DFT results

Crystal	Space group	Functional	Volume [A^3/atom]	experiment
Au3Ba6N2	No. 139	r2SCAN meta-GGA	33.6	-
Be4LiPt	No. 216	r2SCAN meta-GGA	9.4	-
Ag2NiNpO6	No. 148	r2SCAN+U	12.1	-
C26H26Br2N4O2	No. 2	r2SCAN+rVV10	9.7	volume = 10.23 Å³/atom (173 K, diffraction)
AuRh5Zn6	No. 71	r2SCAN meta-GGA	13.6	-
HgI6K2Pa	No. 146	r2SCAN+rVV10	48.4	-
AlIr3Zr2	No. 194	r2SCAN meta-GGA	16.5	-
Ga2MgPd4Sc	No. 123	r2SCAN meta-GGA	15.4	-
VPt2Zn	I4/mmm	r2SCAN meta-GGA	14.4	-
NbNiTa	No. 46	r2SCAN meta-GGA	15.5	-
AgGa3Sc3	No. 12	r2SCAN meta-GGA	19.4	-
LiCe2CuO2Te2	P-4m2	r2SCAN meta-GGA	20.4	-
Cu3Y	No. 59	r2SCAN meta-GGA	16.5	-
O12Pu4Sr	No. 12	r2SCAN meta-GGA	16.9	-
C14H13N3O6	No. 4	r2SCAN+rVV10	9.6	-
CoNa4O6Po	No. 13	r2SCAN+U	12.1	-